- In2GaP3 (space group Imm2), (010) slab, 6.1 Å film: rSCAN ionisation energy 5.31 eV
- ZrSi5N8 (space group I-4), neutral N vacancy (V_N) (next to 3 Si), 28-atom cell: vdW-DF-cx net μ_spin per cell 1 μB, largest local spin magnetic moment μ_spin 0.415 μB
- LiBeAs (space group P4/nmm), (100) slab, 5.6 Å film: HSE06@PBE calculated bandgap 1.10 eV
- tungstenite (tungsten disulfide) (space group P63/mmc), neutral O interstitial (O_i), 24-atom cell: PBE0 calculated max. energy gap near EF 2.178 eV, calculated gap between the highest occupied and lowest unoccupied levels 2.178 eV; vs experiment: undoped WS2 (2H, P63/mmc): band gap 1.35 eV (bulk)
- wurtzite cadmium sulfide (space group P63mc), (10-10) slab, 10.7 Å film: HSE06@PBE ionisation energy 6.60 eV; vs experiment: CdS (P63mc): ionisation energy 7.26 eV (photoemission)
- Pb2AlNbO6 (space group P4/mmm), F dopant on an O site (F_O) (next to 2 Al), 8.33% F: DFT (PBEsol) cell length a 3.972 Å, cell length c 7.726 Å, average distance from the impurity site to the 2 nearest atoms 2.095 Å, change in cell volume per atom 0.552 %
- ordered Mg0.5Cd0.5GeP2 (space group I-4): MACE-MPA-0+D3(BJ) (machine-learned potential) K0 80 GPa
- Ag6InSn (space group P4/mmm), neutral Ag vacancy (V_Ag) (next to 8 Ag and 4 In), 32-atom cell: DFT (PBE) (remark: doubtful) near-Fermi-level density of states (DOS, window half-width ≈ 0.4 eV) 0.319 states/eV per atom
- Ga2AlN3 (space group P63mc), neutral N vacancy (V_N) (next to 4 Ga), 48-atom cell, from the pure elements: DFT (r2SCAN) (remark: doubtful: it includes the strain energy of another functional's geometry) formation energy 4.05 eV
- MnFe5Se6 (space group P-3m1), In dopant on a Fe site (In_Fe) (site 2 of 3), 20% In: DFT-LDA (remark: doubtful) net μ_spin per cell 4.534 μB
- aluminum nitride, film with its surfaces parallel to the (10-10) planes, about 14 Å thick, with Sc for the outermost Al: DFT (PBE) mean nearest-neighbor separation 1.906 Å, thickness between the outermost atoms 12.07 Å, distance from a substituted site to the nearest host atom in the film 2.005 Å
- IrPt (space group C2/m), (100) slab, 18.0 Å film: rev-vdW-DF2 near-Fermi-level density of states (DOS, window half-width ≈ 0.2 eV) 1.359 states/eV per atom
- Li3InCo2O6 (space group C2/m): DFT (PBEsol) K0 128 GPa
- FePtNi2 (space group Pmmm): DFT (PBE) formation enthalpy -0.10 eV per atom
- B2 RuAl (space group Pm-3m), (110) surface, 6.4 Å film: PET-OMat-S (machine-learned potential) specific surface energy 2.11 J/m^2
- ordered Mg0.25Zn0.75O (space group Amm2): SCAN electron effective mass m* 0.25 m_0
- In3Se2S (space group Cm): PBE+D3(BJ) volume 28.3 Å^3/atom
- ordered Hf0.5Zr0.5Ge (space group Pmmn), (100) slab, 7.9 Å film: optB88-vdW near-Fermi-level density of states (DOS, window half-width ≈ 0.2 eV) 0.525 states/eV per atom
- Si3As4 (space group P-43m), neutral H interstitial (H_i), 28-atom cell: LAK calculated max. energy gap near EF 0.278 eV, calculated gap between the highest occupied and lowest unoccupied levels 0.000 eV
- HfZrNbTe6 (space group Cm): r²SCAN+rVV10 near-Fermi-level density of states (DOS, window half-width ≈ 0.2 eV) 0.471 states/eV per atom
- YInP2 (space group R-3m): DFT (PBE) cell length a 4.001 Å, cell length c 19.09 Å, calculated density 5.001 g cm⁻³, mean nearest-neighbor separation 2.790 Å, smallest interatomic separation 2.775 Å
- Na2Cu2TeO6 (space group C2/m), neutral Cu vacancy (V_Cu), 33-atom cell, from the pure elements: DFT (PBEsol) formation energy 1.53 eV
- ordered LiTa0.5Nb0.5O3 (space group R3): hybrid DFT (HSE06) calculated bandgap 4.92 eV
- silicon carbide (space group P-6m2), (11-20) slab, 10.8 Å film: SCAN EA 4.41 eV; vs experiment: SiC (4H, P63mc): electron affinity 3.1 eV